rock-salt zinc oxide
functional: mBJ
me*: 0.30 mₑ
observed: ZnO (phase not stated): electron mass 0.24 m_e (single crystal, bare mass, magnetic field perpendicular to c, cyclotron resonance)

CrIr4 (I4/m)
functional: rMS-RPBEl
density of electronic states g(E) within roughly 0.2 eV on either side of the Fermi level: 0.917 states/eV per atom

titanium monosilicide (Cmmm), +0.5% [001] uniaxial strain
functional: PBEsol+DMFT
largest local d moment surviving at long times in the paramagnet: 0.092 Bohr magnetons
largest instantaneous d-electron local moment: 1.616 Bohr magnetons
effective mass enhancement: 1.134

PbMgZn2Te4 (P3m1)
functional: LDA
cell volume per atom: 31.6 Å³ per atom

CuNb5 (P4/mmm)
functional: SevenNet-l3i5 (machine-learned potential)
isotropic shear modulus μ (Hill approximation): 31.50 GPa
aggregate Young's modulus Y (VRH): 89.02 GPa
C11: 226.5 GPa
C12: 150.1 GPa
C13: 146.8 GPa
C33: 202.8 GPa

NiPd2Si4Zr (Pm)
functional: HSE06
density of electronic states g(E) within roughly 0.2 eV on either side of the Fermi level: 0.252 states/eV per atom

PdFe8Pt (Cmmm)
functional: r²SCAN
net magnetic moment μ: 2.25 μ_B/atom

LuNiAl2 (Cmcm)
functional: r²SCAN
cell volume per atom: 16.8 Å³ per atom

Pt4MgGa5 (Cm)
functional: r²SCAN
density of electronic states g(E) within roughly 0.2 eV on either side of the Fermi level: 0.242 states/eV per atom

L12 TiPd3 (Pm-3m), +2.4% biaxial strain in the (111) plane, other dimensions held
functional: PBEsol
remark: without LO-TO splitting
ω_max(Γ): 202 cm⁻¹

Rh4AuMg3 (I41/amd)
functional: r2SCAN+rVV10
density of electronic states g(E) within roughly 0.4 eV on either side of the Fermi level: 0.808 states/eV per atom

AgAl2Ba (R-3m), in the unit cell of BaAgZn2
functional: vdW-DF-C09
density of electronic states g(E) within roughly 0.2 eV on either side of the Fermi level: 0.847 states/eV per atom
mean Fermi velocity ⟨vF⟩: 3.556 10⁵ m/s

Pb2Sn2HgS5 (Cm), +1.5% biaxial strain in the (001) plane, other dimensions held
functional: PBEsol
me*: 0.27 mₑ

Ca2AlNbO6 (C2/m)
functional: r2SCANh
calculated band gap: 4.67 eV

silver gallium selenide (P3m1), in the unit cell of AgGaS2
functional: MGGAC
calculated band gap: 0.88 eV
observed: unstrained AgGaSe2 (I-42d): band gap 1.83 eV

AlC2Hf7N2 (Pmm2), at a pressure of 8 GPa
functional: r²SCAN
density of electronic states g(E) within roughly 0.4 eV on either side of the Fermi level: 0.436 states/eV per atom

trifluorosilane (P63), at a pressure of 2 GPa
functional: HSE06+D3
calculated band gap: 10.29 eV

NbHf2Te3SSe2 (Cm)
functional: HSE06+D3(BJ)
calculated band gap: 0.00 eV

CaSn2Te3 (P-3m1), under biaxial strain of -1% in the (0001) plane
functional: HSE06
a-axis length: 4.467 angstrom
lattice parameter c: 11.21 angstrom
crystallographic density Dx: 5.659 g/cm^3
mean nearest-neighbour (NN) spacing: 3.181 angstrom
minimum first-shell distance around Sn: 3.173 angstrom
largest Sn–ligand distance in the first coordination shell: 3.193 angstrom

ZrTi2VC4 (C2/m), -3.6% biaxial strain in the (001) plane
functional: LDA
remark: doubtful: the average over energy may be far from the value at the Fermi level itself, and can even change the other way
density of electronic states g(E) within roughly 0.2 eV on either side of the Fermi level: 0.280 states/eV per atom

GeO2S2Sr2 (C2/m)
functional: WC
remark: doubtful: it includes the strain energy of another functional's geometry
E_f: -1.92 eV atom⁻¹

AsGa5N5Sb (P3m1)
functional: PET-OMAD-S (machine-learned potential)
remark: doubtful: it includes the strain energy of another functional's geometry
E_f: -0.41 eV atom⁻¹

SiO2 (I41/amd), +1% uniaxial strain along [100], other dimensions held
functional: HSE06
calculated minimum direct energy gap: 7.443 eV
observed: unstrained SiO2 (P42/mnm): optical gap 8.75 eV (single crystal, 290 K, optical absorption threshold)

CoMoNbTi (Imm2)
functional: HSE06
remark: doubtful: the cells may be in different spin or electronic states, so their differences needn't come from the stated change
cell volume per atom: 14.9 Å³ per atom

GeO8SnZn4 (C2/m)
functional: vdW-DF3-opt1
calculated minimum direct energy gap: 1.117 eV

Au3Co3In2 (Pm)
functional: MACE-MPA-0 (machine-learned potential)
cell volume per atom: 16.2 Å³ per atom

CsCl-type cobalt monosilicide, +1.6% [001] uniaxial strain
functional: r2SCAN+SOC
remark: doubtful: the average over energy may be far from the value at the Fermi level itself, and can even change the other way
density of electronic states g(E) within roughly 0.2 eV on either side of the Fermi level: 0.496 states/eV per atom

Ca3Ga4Si2 (C2/m), +2% [100] uniaxial strain
functional: PET-MAD-S 1.6 (machine-learned potential)
cell volume per atom: 22.1 Å³ per atom

SrPdAgAsSb (P4/nmm)
functional: PBEsol
E_f: -0.59 eV atom⁻¹

Ni7Ti2 (Fmmm)
functional: PBEsol
E_f: -0.35 eV atom⁻¹

Co6FePt7 (C2/m), under biaxial strain of +1% in the (001) plane
functional: PBEsol
density of electronic states g(E) within roughly 0.4 eV on either side of the Fermi level: 1.129 states/eV per atom
spin polarization near the Fermi level: -53.69 %
maximum local spin moment: 2.934 Bohr magnetons
strain energy per atom: 3.002 meV per atom
⟨σ∥⟩ (tension positive): 3.728 GPa

AsFeNi (P-62m), 120° magnetically ordered state
functional: WC
net magnetic moment μ: 0.00 μ_B/atom